Computed values

Calculations on Mn3CoRuGe3 [P6322] with PBEsol+DMFT yield a largest lasting moment of a d shell in the paramagnet of 2.984 μB and a largest instantaneous moment of a d shell of 3.272 μB.
Calculations on Ca3NiMnO6 [R-3c] with PBEsol (remark: not the ground state) yield a formation energy of -2.35 eV/atom.
With r2SCAN+D3(BJ), we obtain for SO3 [P21/c] (+2% biaxial strain in the (001) plane) a lattice constant a of 6.154 Å, a lattice constant b of 4.117 Å, a lattice constant c of 8.798 Å, a density of 2.555 g/cm³, a mean distance to the nearest neighbour of 1.458 Å and a shortest distance from O to its first shell of neighbours of 1.401 Å. In experiments on SO3 (P21/c), a = 6.2, b = 4.06, c = 9.31 Å (X-ray diffraction, on the paper's own axes). In experiments on unstrained SO3 (asbestos-like form, P21/c), the density is 2.42 g/cm³.
Calculations on BaHTeI [P6_3mc] with PBEsol+D3(BJ) yield a mean electron effective mass of 0.70 m_e.
With HSE06, we obtain for VMoB3 [Cmcm] a density of states within about 0.4 eV of the Fermi level of 0.289 states/eV per atom.
Calculations on NiSeO [P2_13] with HSE06 yield a calculated band gap of 0.00 eV.
With r²SCAN, we obtain for Fe5Si [P4/mmm] a bulk modulus of 174 GPa.
Calculations on HfSnS2Se2 [P2/m] with r2SCAN+D3(BJ) yield a density of states within about 0.2 eV of the Fermi level of 0.088 states/eV per atom, a shear modulus (Hill average) of 20.20 GPa, a Young's modulus (Hill average) of 50.55 GPa and a Poisson's ratio (Hill average) of 0.252.
With rMS-RPBEl, we obtain for VWS3Se [R3m] a density of states within about 0.2 eV of the Fermi level of 0.127 states/eV per atom, a spin polarisation near the Fermi level of -61.20 % and a largest spin moment on one atom of 0.955 μB.
With r²SCAN, we obtain for TaRu2P2 [P-3m1] a density of states within about 0.2 eV of the Fermi level of 0.639 states/eV per atom.
With TASK, we obtain for Na2AlGaS4 [C2] a calculated band gap of 4.29 eV.
With r2SCAN-L, we obtain for FePdAs [P4/nmm] a formation energy of -0.17 eV/atom.
Calculations on ZnGa2GeO6 [P4/mmm] with LDA yield a density of states within about 0.2 eV of the Fermi level of 0.400 states/eV per atom.
With r²SCAN, we obtain for K2SBr3F3 [Fmm2] a volume of 25.8 Å³/atom.
With r²SCAN, we obtain for TiRuSi [Pnma] (uniaxial strain ∥ [010]: -2%) a lattice constant a of 6.112 Å, a lattice constant b of 3.898 Å, a lattice constant c of 7.221 Å, a density of 6.834 g/cm³, a mean distance to the nearest neighbour of 2.477 Å and a shortest distance from Ru to its first shell of neighbours of 2.372 Å.
With r²SCAN, we obtain for TiWS2Se2 [P-3m1] ((0001)-plane biaxial strain: +1%) a density of states within about 0.4 eV of the Fermi level of 0.267 states/eV per atom.
With SOGGA11, we obtain for chalcopyrite CuBSe2 a volume of 16.8 Å³/atom.
With r2SCAN+D3(BJ), we obtain for selenium monosulfide (SeS) [P1] (at 3 GPa) (remark: doubtful) a hole mass (harmonic mean over directions) of 0.346 m_e.
Calculations on CoPtPdCu [F-43m] with TASK yield a net magnetic moment of 0.69 μB/atom.
With PBEsol, we obtain for In4AlPAs4 [Imm2] a volume of 26.4 Å³/atom.
With r²SCAN, we obtain for NdAs2O4Cl [P4/mmm] a formation energy of -1.83 eV/atom.
Calculations on Sr3ZrTi2O9 [P-3m1] with SevenNet-l3i5 (machine-learned potential) yield a shear modulus (Hill average) of 90.08 GPa, a Young's modulus (Hill average) of 227.2 GPa, an elastic constant C11 of 277.7 GPa, an elastic constant C12 of 100.2 GPa, an elastic constant C13 of 103.6 GPa and an elastic constant C33 of 255.9 GPa.
Calculations on carbon diselenide (CSe2) [Pa-3] (at 3 GPa) with HSE06+D3 yield a calculated band gap of 2.77 eV.
Calculations on Al3Mo2Cu [P4/mmm] ((001)-plane biaxial strain: +2%) with HSE06 yield a volume of 15.3 Å³/atom.
Calculations on V2Al [Cmcm] with LDA yield a volume of 13.2 Å³/atom.
Calculations on MnGe4Te5 [I4] with PBEsol (remark: not the ground state) yield a bulk modulus of 50 GPa.
With HSE06+D3, we obtain for gamma-nitrogen (N) (at 1 GPa) (remark: doubtful: two programs disagree under rVV10) a lattice constant a of 3.774 Å, a shortest distance from N to its first shell of neighbours of 1.101 Å, a longest distance from N to its first shell of neighbours of 1.101 Å and a change in volume of -13.98 %.
Calculations on W7Ni [Im-3m] with r²SCAN yield a volume of 15.4 Å³/atom.
With LDA, we obtain for Heusler FeCo2Ge [Fm-3m] a mean Fermi velocity of 1.951 10⁵ m/s, a spin polarisation near the Fermi level of -71.03 % and a largest spin moment on one atom of 2.625 μB.
Calculations on ScNiNSe [P4/mmm] with PBEsol yield a density of states within about 0.4 eV of the Fermi level of 0.535 states/eV per atom.
With r2SCAN+D3(BJ), we obtain for Sc8SeS5Te6 [Pm] (remark: doubtful: the gap is so narrow that the bands may be crossed or inverted) a calculated smallest direct gap of 0.048 eV.
With HISS, we obtain for Ru5Co3 [Im-3m] (remark: doubtful) a net magnetic moment of 2.16 μB/atom.